Calculated properties

tetragonal CuMg₂GaSe₄ [I4̄2m] | HSE06 | computed direct gap E_g^dir 2.26 eV
trigonal BN [P3₁12] | r2SCAN+D4 | computed direct gap E_g^dir 4.79 eV [experimental value: BN (hexagonal (h-BN), P63/mmc): smallest direct gap 6.45 eV (film, doped, 300 K, photocurrent excitation spectroscopy)]
triclinic CsLi₄Pb₂Cl₁₃ [P1̄] | r²SCAN | computed direct gap E_g^dir 1.69 eV
Cs3Pb2F11 [I4/mmm] | HSE06 | computed direct gap E_g^dir 5.27 eV